Computed values

At the r2SCAN+D3(BJ) level, TiNbSe4 in P2/m (+2% biaxial strain in the (001) plane) shows a longest distance from Ti to its first shell of neighbours of 2.580 Å and a strain normal to the (001) plane of -1.054 %.

According to r2SCAN, Cs₂SrMgI₂Br₄ in I4/mmm has a density of 3.997 g/cm³, a mean distance to the nearest neighbour of 3.022 Å, a lattice constant a of 8.002 Å, a lattice constant c of 12.34 Å and a mean distance from the Sr site to its 6 nearest neighbours of 3.070 Å.

When GaSe (P63/mmc) is measured, the smallest direct gap is 1.97 eV (powder, diffuse reflectance). At the PBEsol+D3(BJ) level, beta-GaSe in P63/mmc shows a computed smallest direct gap of 0.889 eV.

In the lab, Mg0.5Zn0.5O (alloy) shows a band gap of 4.5 eV (film, metastable solid solution). According to HISS, MgZnO2 in C222 (on the lattice of CdZnO2) has a computed band gap of 3.95 eV.

According to PET-OMat-S (machine-learned potential), Co2NiIn3 in C2/m has a volume of 16.0 Å³ per atom.

At the HSE06 level, RbNaO in R3̄m shows a formation energy of -1.03 eV per atom.

At the r2SCAN level, Zr₃Au in P4/mmm (remark: without LO-TO splitting) shows a highest zone-center phonon of 196 cm⁻¹.

At the PBEsol+D3 level, BaSnS₂ in Pm shows a hole mass (harmonic mean over directions) of 0.299 m_e.

According to r2SCAN, TiPdGe in P6̄m2 has a phonon-limited resistivity at 300 K of 25.2 μΩ cm.

At the r2SCAN level, V₃PdN in Pm3̄m shows a density of 7.540 g/cm³, a mean distance to the nearest neighbour of 2.122 Å, a lattice constant a of 3.919 Å and a mean distance from the Pd site to its 12 nearest neighbours of 2.771 Å.

According to PBEsol, Ba₃La in P4/mmm (remark: without LO-TO splitting) has a highest zone-center phonon of 76 cm⁻¹.

According to r2SCAN, Cu₃AsO₂Se₂ in C2 (remark: without LO-TO splitting) has a highest zone-center phonon of 711 cm⁻¹.

At the SevenNet-0 (machine-learned potential) level, Na2ZnO2 in I4/mmm shows a volume of 14.8 Å³ per atom.

According to r2SCAN, SiGe in Imm2 (at 0.5 GPa) has a longest distance from Si to its first shell of neighbours of 2.420 Å and a change in volume of -0.639 %.

According to PBEsol+DMFT, GeRu₂O₆ in P3̄1m has a computed band gap of 0.00 eV.

At the PBEsol level, Ba₄BiAsO₈ in Cmmm (-0.75% uniaxial strain along [100]) (remark: without LO-TO splitting) shows a highest zone-center phonon of 658 cm⁻¹.

According to optPBE-vdW, NbPt₃ in Pm3̄m has a density of states within about 0.2 eV of the Fermi level of 1.421 states/eV per atom, a mean Fermi velocity of 2.402 10⁵ m/s, a shear modulus (Hill average) of 71.05 GPa, a Young's modulus (Hill average) of 194.0 GPa, an elastic constant C11 of 323.9 GPa and an elastic constant C12 of 198.4 GPa.

According to HSE06, Ca₂ScNbO₆ in R3̄ (on the lattice of Sr2ScNbO6) has a computed band gap of 4.81 eV.

According to r2SCAN, In₂AlP₂As in I4̄m2 (at 1 GPa) has a lattice constant a of 4.095 Å, a lattice constant c of 17.39 Å, a density of 4.480 g/cm³, a mean distance to the nearest neighbour of 2.479 Å, a shortest distance from Al to its first shell of neighbours of 2.398 Å and a longest distance from Al to its first shell of neighbours of 2.398 Å.

According to PBEsol, MgZn₂Ga₃ in Cmmm has a density of states within about 0.2 eV of the Fermi level of 0.346 states/eV per atom.

At the vdW-DF3-opt1 level, V₂In in I4/mmm shows a volume of 15.6 Å³ per atom.

At the r2SCAN level, K₂AgI₂Br in Immm (on the lattice of K2NaI2Br) shows a lowest optical phonon at the zone centre (negative if imaginary) of -54.89 cm⁻¹, a mean electronic relative permittivity of 3.232 and a long-wavelength refractive index (mean over directions) of 1.798.

At the PBEsol level, LaAuSO2 in P21 (-2.4% biaxial strain in the (001) plane) shows an energy relative to the unstrained cell of 6.473 meV/atom and a mean in-plane stress, positive in tension of -2.224 GPa.

According to PBEsol, La2SnSi3Sb2 in Fmmm has a density of states within about 0.4 eV of the Fermi level of 0.594 states/eV per atom, a shear modulus (Hill average) of 34.58 GPa, a Young's modulus (Hill average) of 89.43 GPa, a highest zone-centre vibration of the computed cell of 207.6 cm⁻¹, a Poisson's ratio (Hill average) of 0.293 and a longitudinal speed of sound in a polycrystal of 4.257 km/s.